First-principles data

Crystal; Symmetry; System; Method; Remark; Theoretical energy gap [eV]; lab value
Ca3BBiO3; P63/mmc; on the lattice of Ca3BSbO3; RS-DDH; -; 3.01; -
VFe4AlSn2; R-3m; -; PBEsol; -; 0.00; -
CsKPtC2; P3m1; -; LDA; -; 1.16; -
ordered ZnS0.5Te0.5; P-4m2; +1.6% uniaxial strain parallel to [001]; MN12-L; -; 1.16; unstrained ZnS0.5Te0.5 (alloy): band gap = 2.36 eV
Sn5Ge3Si2; Cm; -; r2SCAN+SOC; doubtful: the gap is so narrow that the bands may be crossed or inverted; 0.04; -
Li2NaInCl6; R3; biaxially strained by -1.6% in the (10-10) plane; GW (G₀W₀@HSE06); -; 6.83; -
LaLuScCu3; I4/mmm; -; HSE06; -; 0.00; -
tetragonal strontium hafnate; I4/mcm; -; HSE06; -; 5.65; SrHfO3 (cubic perovskite, Pm-3m): band gap = 6.1 eV
body-centered tetragonal indium; -; -; HSE06; -; 0.00; band gap = 0 eV (a metal, no gap)
KAu2PSe4; I222; at 3 GPa; GW (G₀W₀@r2SCAN); -; 1.38; -
SrIrCuZn; R3m; -; HSEsol; -; 0.00; -
W2Nb2Te5Se3; Pm; -; M06-SX; -; 0.00; -
Ta2W; I4/mmm; -; PBEsol; -; 0.00; -
Cu2InGaO4; C2/m; -; evGW0@r2SCAN; -; 1.92; -
ordered Zn0.25Hg0.75Se; I-42m; -; TASK; -; 0.48; -
ferroelectric lithium niobate; R3c; +1.2% uniaxial strain parallel to [0001]; optPBE-vdW; -; 3.49; unstrained LiNbO3 (R3c): optical gap = 3.83 eV (optical absorption)
ThSiSe; I4/mmm; +1.5% shear strain between [110] and [001]; HSE12s; -; 0.00; -
Ba2SrO3; Immm; -; r2SCAN+D3(BJ)-ATM; -; 2.58; -
InTe (indium monotelluride); R-3m; -; LDA; doubtful: the gap is so narrow that the bands may be crossed or inverted; 0.09; InTe (I4/mcm): band gap = 0.22 eV (polycrystal, optical absorption)
Y2TiNbSi2; P-4m2; -; optB88-vdW; -; 0.00; -
TiNb2; Fd-3m; at the lattice parameters of TiW2; HISS; -; 0.00; -
AgInC4N4; P-43m; P = 6 GPa; HSE06; -; 5.55; -
Hf4Mn; I4/m; -; r2SCAN; -; 0.00; -
Ti3AuRh2; P4/mmm; -; HISS; -; 0.00; -